[LDA] Ir2Si (#62), (001) surface, 7.6 Å thick film: density of states within about 0.2 eV of the Fermi level = 0.659 states/eV per atom
[PBEsol] Ca2RhPdSn4 (#38), Mn_Rh, substitution level 1/4: lattice constant a = 7.458 Å, lattice constant b = 4.352 Å, lattice constant c = 10.96 Å, mean distance from the doped site to its 9 nearest neighbours = 2.908 Å, change in volume per atom = 0.315 %
[PBEsol] Mo2RuCu (#99): bulk modulus = 264 GPa
[r2SCAN] Mn4PSb3 (Pm) (remark: doubtful: it relaxed to a cell whose proportions differ from the given one's by over 8%): net moment = 1.84 μB per atom
[PBEsol] Cs2RuCl2Br4 (#139), V_Cl^0, 36-atom supercell: density of states within about 0.4 eV of the Fermi level = 0.501 states/eV per atom, spin polarisation near the Fermi level = -79.18 %, net spin moment of the cell = 7 μB, largest spin moment on one atom = 1.200 μB
[SCAN] SnSi8C (#8), (010) surface, 3.7 Å thick film (remark: doubtful: it includes the strain energy of another functional's geometry): surface energy = 1.03 J/m²
[rVV10] PdP2S6 (C2), sheet, 3 layers: mean electron mass = 0.56 electron masses
[r2SCAN] Hf3N (#182), (11-20) surface, 13.8 Å thick film: work function = 3.39 eV
[PBEsol] RbAuSeS2 (#15): shear modulus (Hill average) = 7.59 GPa, Young's modulus (Hill average) = 19.55 GPa, Poisson's ratio (Hill average) = 0.289, longitudinal speed of sound in a polycrystal = 2.205 km/s, transverse speed of sound in a polycrystal = 1.202 km/s
[PBEsol] Ir3Rh (P4/mmm), neutral Ir vacancy (next to 12 Ir), 32-atom cell, Ir-rich: defect formation energy = 1.94 eV
[rMS-RPBEl] ZrNbV4 (#216), Mo_V, substitution level 1/16 (remark: doubtful: it includes the strain energy of another functional's geometry): substitution energy = -0.45 eV
[MACE-MPA-0 (machine-learned potential)] HgS (Cmc21): bulk modulus = 48 GPa [experimental value: HgS (phase not stated): bulk modulus 68.6 GPa]
[r2SCAN0] chalcopyrite AgGaSe2 (#122): theoretical widest gap near the Fermi level = 2.278 eV, theoretical gap between filled and empty levels = 2.278 eV [experimental value: band gap 1.74 eV (chalcopyrite, direct)]
[BEEF-vdW] Sr2Zr3O8 (#12), (110) surface, 16.9 Å thick film: electron affinity = 2.23 eV
[r2SCAN] CdHg6ZnSe8 (#111), V_Hg^0 (site 3 of 3), 32-atom supercell: mean outward shift of the defect site's first shell of neighbours = -0.238 Å, largest shift of a host atom = 0.241 Å
[r2SCAN] RhPCl2, As_P in a sheet, substitution level 1/9: lattice constant a = 3.498 Å, height between the outermost atoms = 4.875 Å, mean distance from the doped site to its 4 nearest neighbours = 2.313 Å, change in area per atom = 0.846 %
[PBEsol+D3(BJ)] MgZnO2 (#115), (100) surface, 11.3 Å thick film (remark: doubtful: it includes the strain energy of another functional's geometry): surface energy = 1.54 J/m²
[HSE06] In4AsSb3 (I-42m), neutral Sb-on-As antisite, 32-atom cell: theoretical widest gap near the Fermi level = 0.279 eV, theoretical gap between filled and empty levels = 0.279 eV
[HSE06] Pb5Sn2Se2Te5 (Cm), Li substituting for Pb (site 2 of 5), 1 in 15: theoretical widest gap near the Fermi level = 0.795 eV, theoretical gap between filled and empty levels = 0.000 eV
[r2SCAN] Ga4AlN4P (#44), V_P^0, 50-atom supercell, referenced to the pure elements: defect formation energy = -0.29 eV
[r2SCAN] Ba2AuO2Br (R-3m), neutral Br vacancy, 24-atom cell, from the pure elements: defect formation energy = 4.58 eV
[HSE06] Ag3ZnIn3 (#194): theoretical band gap = 0.00 eV
[HSE06] Ta5NbW3Ru3 (#6), V_W^0 (site 3 of 3), 24-atom supercell, referenced to the pure elements (remark: doubtful: it includes the strain energy of another functional's geometry): defect formation energy = 2.82 eV
[MACE-MPA-0 (machine-learned potential)] Hf5TaW2C8 (#10): energy of formation = -0.73 eV per atom
[r2SCAN+SOC] NiAl7 (#225): density of states within about 0.4 eV of the Fermi level = 0.409 states/eV per atom
[SevenNet-0 (machine-learned potential)] Co5NiIn2 (#139) (remark: doubtful: the cell and its end members may not have kept one structure): energy of mixing from Ni3In and Co3In in the Pm-3m structure = 4.484 meV/atom
[HSE06] SrAu2In (#166), Sn_In, substitution level 1/8: substitution energy = 0.15 eV
[SevenNet-0 (machine-learned potential)] Ta3Mo5 (#139): shear modulus (Hill average) = 37.15 GPa, Young's modulus (Hill average) = 105.7 GPa, elastic constant C11 = 279.3 GPa, elastic constant C12 = 204.4 GPa, elastic constant C13 = 195.4 GPa, elastic constant C33 = 282.6 GPa
[HSE06] ScZr2Zn5 (I4/mmm), (100) surface, 8.9 Å film: work function = 3.94 eV
[r2SCAN+SOC] TaNb2Mo3 (Pmma), neutral Nb-on-Ta antisite, 24-atom cell: density of states within about 0.4 eV of the Fermi level = 0.715 states/eV per atom
[HSE06] Pt2AgTe3 (#164), Pt_i^0, 36-atom supercell (remark: doubtful: the average over energy may be far from the value at the Fermi level itself, and can even change the other way): density of states within about 0.4 eV of the Fermi level = 0.213 states/eV per atom
[PET-OMAD-S+D3(BJ) (machine-learned potential)] chalcopyrite BeSiN2 (I-42d): volume = 8.2 Å³ per atom [experimental value: BeSiN2 (Pna21): volume 8.36 Å³/atom (diffraction)]